Pd$_{2}$Co$_{5}$Ni [P3m1] by WC → DOS near E$_{F}$ (about ±0.2 eV) 0.937 states/eV per atom, spin polarization ratio near the Fermi energy -56.68 %, maximum atom-resolved spin moment 1.782 Bohr magnetons
Co [I4/mmm] by r2SCAN (remark: doubtful: it relaxed to a cell whose proportions differ from the given one's by over 8%) → mean atomic volume 11.0 Å3/atom [experimental value: Co (Fm-3m): volume 11.13 Å³/atom (diffraction)]
Li2In2Sn2Sb3As [Fmm2], on the lattice of Li2Ag2Sn2Sb3As by r2SCAN → DOS near E$_{F}$ (about ±0.2 eV) 0.536 states/eV per atom
fluorite-type ScH2 [Fm-3m] by r2SCAN → DOS near E$_{F}$ (about ±0.2 eV) 0.224 states/eV per atom, ⟨v$_{F}$⟩ 5.919 10⁵ m/s
AlRu [Pm-3m], constrained to the NiAl lattice by LDA → calculated band gap 0.00 eV [experimental value: unstrained AlRu (Pm-3m): band gap 0 eV (metallic, no gap)]
NbHfSiGe [Pmm2] by PBE → DOS near E$_{F}$ (about ±0.2 eV) 0.518 states/eV per atom
Al$_{2}$NiCo [P4/mmm], (110) biaxial strain, ε = -2.4% by PBEsol → DOS near E$_{F}$ (about ±0.2 eV) 0.572 states/eV per atom, ⟨v$_{F}$⟩ 4.267 10⁵ m/s, maximum atom-resolved spin moment 0.000 Bohr magnetons, strain energy 4.354 meV atom⁻¹, average in-plane stress (tensile positive) -2.302 GPa
Sr2Hg2CTe [P-6], at 0.5 GPa by PBE → calculated band gap 0.00 eV
HCoO2 [Cmcm] by PBEsol → ΔH$_{f}$ -1.13 eV per atom
HfZrPbBaO$_{6}$ [I-4] by r2SCAN (remark: doubtful) → effective mass of electrons 0.47 m_0
Al$_{2}$In$_{2}$YN$_{5}$ [Cm], -1% uniaxial deformation along [010] by CHGNet 0.3.0+D3(BJ) (machine-learned potential) → mean atomic volume 13.8 Å3/atom
Mg2Cd3SeTe4 [Cm] by PET-OMat-S (machine-learned potential) → mean atomic volume 34.0 Å3/atom